Computed values

## gamma-GaSe [R3m], -2% biaxial strain in the (0001) plane
DFT (LDA) results
mean atomic volume: 22.8 Å^3/atom
experiment: unstrained GaSe (P63/mmc): volume 24.13 Å³/atom (diffraction)

## GeS, sheet
DFT-PBEsol results
remark: doubtful
VBM depth below vacuum: 6.53 eV

## In2AlAs3 [Pm], +2.4% uniaxial strain along [100]
HSE06@PBE results
theoretical min. direct gap: 0.811 eV

## TbCoO3 [Pnma]
PBE+U results
lattice constant a: 5.468 Å
b: 7.437 Å
unit-cell edge length c: 5.189 Å
experiment: a = 5.389, b = 7.405, c = 5.203 Å (0.25 K, neutron powder diffraction, on the paper's own axes)

## orthorhombic TiNiSi [Pnma]
DFT-r2SCAN results
density of states within about 0.4 eV of the Fermi energy: 0.476 states/eV per atom

## Sn5S7Se3 [P3m1], P3m1 order with 10% unlike pairs
r²SCAN+D3(BJ) results
ΔEf: -0.55 eV/atom

## theta-alumina, under +2.25% shear between [001] and [010]
DFT-PBE results
mean nearest-neighbour distance: 1.801 Å
minimum first-shell coordination distance d_min of O: 1.771 Å
distance from O to its farthest first-shell neighbor: 2.051 Å

## zirconium silicate [P2]
MACE-MPA-0 (machine-learned potential) results
ΔEf: -3.09 eV/atom
experiment: ZrSiO4 (tetragonal, I41/amd): formation enthalpy -1990 kJ/mol

## rock-salt europium sulfide, uniaxial [111] strain of -1.6%
TPSS results
net magnetic moment μ: 3.47 μ_B/atom
experiment: unstrained EuS (NaCl type, Fm-3m): saturation moment per atom 3.44 μB (0 K)

## cubic cesium lead chloride [Pm-3m]
RPBE results
bulk modulus B: 18 GPa
experiment: bulk modulus 20.5 GPa (cubic perovskite, 323 K, adiabatic, from single-crystal constants, pulse ultrasonic elastic constants)

## VPtS2Se2 [C2/m]
HSEsol results
theoretical band gap: 0.00 eV

## gold [Fm-3m]
DFT-PBEsol results
c44: 35.71 GPa
νH: 0.435
longitudinal wave velocity of the polycrystalline aggregate: 3.294 km s⁻¹
polycrystalline transverse sound velocity: 1.118 km s⁻¹
Debye temperature from elastic wave velocities: 147.3 K
experiment: C44 42 GPa (fcc), Poisson's ratio 0.42, longitudinal speed of sound 3.24 km/s (polycrystal, 295 K), transverse speed of sound 1.2 km/s (polycrystal, 295 K), Debye temperature 162 K (0 K, from elastic constants)